DFT results

CoAuSn$_2$ (P$\bar{3}$m1, trigonal) / r2SCAN / formation energy -0.1 eV/atom
PbHfO$_3$ (R3c, rhombohedral) / HSE06 / theoretical band gap 4.1 eV; vs experimental value: PbHfO3 (perovskite, Pbam): band gap 3.4 eV (optical measurement)
layered LiCrO$_2$ (R$\bar{3}$m, rhombohedral), -0.8% uniaxial deformation along [0001] / PBEsol (remark: not the ground state) / lowest optical phonon at the zone centre (negative if imaginary) 237.4 cm⁻¹
D022 Mn$_3$Ga (I4/mmm, tetragonal) / PBEsol+DMFT (remark: not the ground state) / largest lasting moment of a d shell in the paramagnet 1.982 μB / largest instantaneous moment of a d shell 2.658 μB
MgIn$_4$Sb$_4$S (R3m, rhombohedral) / PET-OMat-S (machine-learned potential) / volume 34 Å³/atom
SrTaBr7 (P21/m) / PET-MAD-S 1.6 (machine-learned potential) / formation energy -1.6 eV/atom
tetragonal CaTiO$_3$ (I4/mcm, tetragonal), -1.5% equibiaxial strain in (001) / r2SCAN / energy relative to the unstrained cell 5.759 meV/atom / mean in-plane stress, positive in tension -5.242 GPa
NbSnPtS$_6$ (P3m1, trigonal), +2.25% shear deformation between [1$\bar{1}$00] and [11$\bar{2}$0] / r2SCAN+rVV10 / mean distance to the nearest neighbour 2.468 Å / shortest distance from Sn to its first shell of neighbours 2.525 Å / longest distance from Sn to its first shell of neighbours 2.551 Å
CuSbN$_2$ (I$\bar{4}$2d, tetragonal) / PET-OMAD-S (machine-learned potential) (remark: without LO-TO splitting) / highest zone-center phonon frequency 591 cm-1
GaB3N2P2, sheet, +2% uniaxial strain in its plane, at right angles to a shortest lattice vector / r2SCAN / energy relative to the unstrained cell 4.798 meV/atom / uniaxial stress, positive in tension 3.845 N/m
SrIrGe3 (I4mm), +1.5% uniaxial strain along [110], other dimensions held / r2SCAN / mean distance to the nearest neighbour 2.615 Å / shortest distance from Sr to its first shell of neighbours 3.290 Å / longest distance from Sr to its first shell of neighbours 3.558 Å
CaNiOS (Cmc2$_1$, orthorhombic) / PBEsol / density of states within about 0.4 eV of the Fermi level 0.865 states/eV per atom
YSb$_2$ (P4/nmm, tetragonal) / r2SCAN / density of states within about 0.4 eV of the Fermi level 0.551 states/eV per atom / elastic constant C11 106.6 GPa / elastic constant C12 58.70 GPa / elastic constant C13 35.72 GPa / elastic constant C33 112.3 GPa / elastic constant C44 -10.80 GPa
Co5Ni3Pt2 (Amm2) / EAM (force field) / volume 12 Å³/atom
Heusler VFe$_2$Al / LDA / volume 11 Å³/atom
Cu$_2$GeTe$_3$ (Imm2, orthorhombic) / PBEsol / volume 26 Å³/atom
Li$_3$NpS$_4$ (C2/c, monoclinic) / HISS / net magnetic moment 0.2 μB/atom
TaCo$_2$Al$_5$ (I4/mmm, tetragonal) / r2SCAN / volume 13 Å³/atom
Cs$_4$HfO$_4$ (C2/m, monoclinic) / r2SCAN / volume 26 Å³/atom
USi$_2$ (P6/mmm, hexagonal) / HSE06 (remark: doubtful: it relaxed to a cell whose proportions differ from the given one's by over 8%) / theoretical band gap 0.0 eV
MoReS$_4$ (P2$_1$/m, monoclinic) / LDA / density of states within about 0.4 eV of the Fermi level 0.306 states/eV per atom
Pb$_2$TaO$_4$ (I4/mmm, tetragonal), lattice parameters set to Ba$_2$TaO$_4$ values / PBEsol / theoretical band gap 0.0 eV
LiAs3O8 (C2/m) / RPA@r2SCAN / formation energy -1.5 eV/atom
MgCN$_2$ (P6$_3$/mmc, hexagonal) / PBEsol / theoretical smallest direct gap 3.924 eV
InAlS$_3$ (P6$_3$/mmc, hexagonal), +2% biaxial strain parallel to (10$\bar{1}$0), zero out-of-plane strain / HSE06@PBE / theoretical band gap 1.9 eV
Na$_2$H$_{11}$PO$_8$ (Pmn2$_1$, orthorhombic) / PET-OMat-S+D3(BJ) (machine-learned potential) / volume 9 Å³/atom; vs experimental value: volume 9.72 Å³/atom (diffraction)
CaCu$_6$Ge$_2$ (P4/mmm, tetragonal) / r2SCAN / density 7.101 g/cm³ / mean distance to the nearest neighbour 2.515 Å / lattice constant a 4.091 Å / lattice constant c 7.916 Å / mean distance from the Ge site to its 6 nearest neighbours 2.482 Å
Ag2BiGaSe4 (P-1), P-1 order / r2SCAN / mean electron effective mass 0.30 m_e
NbCo$_3$Ge$_2$ (P4/mmm, tetragonal) / SevenNet-0 (machine-learned potential) / shear modulus (Hill average) 8.55 GPa / Young's modulus (Hill average) 25.26 GPa / elastic constant C11 195.9 GPa / elastic constant C12 179.5 GPa / elastic constant C13 167.2 GPa / elastic constant C33 233.9 GPa
Fe3Ni5 (R-3m), at 2.5 GPa / PBEsol / volume 11 Å³/atom
HfSi$_4$C$_4$Sn (Cm, monoclinic), +1.5% equibiaxial strain in (001) / r2SCAN / volume 14 Å³/atom
Rb$_2$Ge$_2$Se$_5$ (P2$_1$/c, monoclinic) / HSE06 / theoretical band gap 2.9 eV